First-principles data

- Tb2FeIr5B2 (space group P4/mbm): DFT (PBE) lattice constant a 9.587 Å, lattice constant c 3.167 Å
- orthorhombic lead zirconate (space group Amm2, No. 38), +2% biaxial strain in the (001) plane: DFT (PBEsol) lattice constant a 4.197 Å, lattice constant b 5.978 Å, lattice constant c 5.886 Å, density 7.789 g/cm³, mean distance to the nearest neighbour 2.106 Å, shortest distance from Zr to its first shell of neighbours 2.025 Å; vs experiment: PbZrO3 (Amm2): a = 4.134, b = 5.89, c = 5.897 Å (diffraction, on the paper's own axes); unstrained PbZrO3 (Pbam): density 8.3 g/cm³
- rhombohedral Re2NiBa4O12 (space group R3m, No. 160): PBE+U lattice constant a 5.815 Å, lattice constant c 28.48 Å
- hexagonal yttrium chloride (space group P6_3/m, No. 176), at 3 GPa: r2SCAN meta-GGA lattice constant a 7.180 Å, lattice constant c 4.013 Å, density 3.619 g/cm³, mean distance to the nearest neighbour 2.769 Å, shortest distance from Y to its first shell of neighbours 2.769 Å, longest distance from Y to its first shell of neighbours 2.852 Å; vs experiment: YCl3 (C2/m) at ambient pressure: density 2.67 g/cm³
- hexagonal lithium borocarbide (space group P6_3/mmc, No. 194): DFT (PBE) lattice constant a 2.749 Å, lattice constant c 7.023 Å, density 2.151 g/cm³, mean distance to the nearest neighbour 1.847 Å; vs experiment: a = 2.75, c = 7.054 Å (Rietveld refinement of powder diffraction)
- anticotunnite rubidium sulfide: DFT (PBEsol) lattice constant a 8.218 Å, lattice constant b 5.049 Å, lattice constant c 9.868 Å, density 3.293 g/cm³, mean distance to the nearest neighbour 3.256 Å; vs experiment: Rb2S (Fm-3m): density 2.912 g/cm³ (given as specific gravity)
- MgCdZn2Te4 (space group Cm): DFT (PBEsol) lattice constant a 16.37 Å, lattice constant b 4.412 Å, lattice constant c 7.697 Å, density 5.238 g/cm³, mean distance to the nearest neighbour 2.676 Å, β of the conventional cell 117.5 °
- orthorhombic Zn6CdO7 (space group Imm2, No. 44), +2.4% biaxial strain in the (010) plane: DFT (PBEsol) lattice constant a 3.339 Å, lattice constant b 22.50 Å, lattice constant c 4.723 Å, density 5.772 g/cm³, mean distance to the nearest neighbour 1.999 Å, shortest distance from O to its first shell of neighbours 1.969 Å
- CdCu3O4 (space group Pm), +3.6% biaxial strain in the (001) plane: DFT (PBEsol) lattice constant a 5.365 Å, lattice constant b 3.425 Å, lattice constant c 5.269 Å, density 6.360 g/cm³, mean distance to the nearest neighbour 1.955 Å, shortest distance from O to its first shell of neighbours 1.885 Å
- trigonal In8Te2Se3S3 (space group P3m1, No. 156), +0.8% uniaxial strain along [1-100]: PBE+D3(BJ) lattice constant a 4.074 Å, lattice constant c 33.32 Å, density 5.250 g/cm³, mean distance to the nearest neighbour 2.666 Å, shortest distance from Se to its first shell of neighbours 2.666 Å, longest distance from Se to its first shell of neighbours 2.674 Å
- orthorhombic CoFeLu2C2 (space group Pmmm, No. 47): DFT (PBEsol) lattice constant a 3.541 Å, lattice constant b 3.603 Å, lattice constant c 6.499 Å, density 9.788 g/cm³, mean distance to the nearest neighbour 1.993 Å, shortest distance from Fe to its first shell of neighbours 1.802 Å
- monoclinic CSi7 (space group Cm, No. 8), +0.75% biaxial strain in the (001) plane: DFT (PBEsol) lattice constant a 12.23 Å, lattice constant b 3.655 Å, lattice constant c 6.314 Å, density 2.497 g/cm³, mean distance to the nearest neighbour 2.135 Å, shortest distance from C to its first shell of neighbours 1.917 Å
- Ta2MoC3 (space group I4/mmm): DFT (PBE) lattice constant a 3.140 Å, lattice constant c 13.38 Å, density 12.43 g/cm³, mean distance to the nearest neighbour 2.194 Å, shortest distance from Mo to its first shell of neighbours 2.220 Å, longest distance from Mo to its first shell of neighbours 2.250 Å
- tetragonal CoScLiH5 (space group P4/nmm, No. 129), +3% biaxial strain in the (001) plane: DFT (PBE) lattice constant a 4.647 Å, lattice constant c 6.501 Å, density 2.741 g/cm³, mean distance to the nearest neighbour 1.736 Å, shortest distance from Co to its first shell of neighbours 1.559 Å, longest distance from Co to its first shell of neighbours 1.576 Å
- rhombohedral TlSbPF (space group R3m, No. 160), -0.75% uniaxial strain along [1-100]: rev-vdW-DF2 lattice constant a 3.843 Å, lattice constant c 22.23 Å, density 6.561 g/cm³, mean distance to the nearest neighbour 2.599 Å, shortest distance from F to its first shell of neighbours 2.574 Å, longest distance from F to its first shell of neighbours 2.576 Å
- orthorhombic BiInAg (space group Imm2, No. 44), -2% uniaxial strain along [010]: r2SCAN meta-GGA lattice constant a 3.217 Å, lattice constant b 4.279 Å, lattice constant c 10.89 Å, density 9.563 g/cm³, mean distance to the nearest neighbour 3.111 Å, shortest distance from Bi to its first shell of neighbours 3.217 Å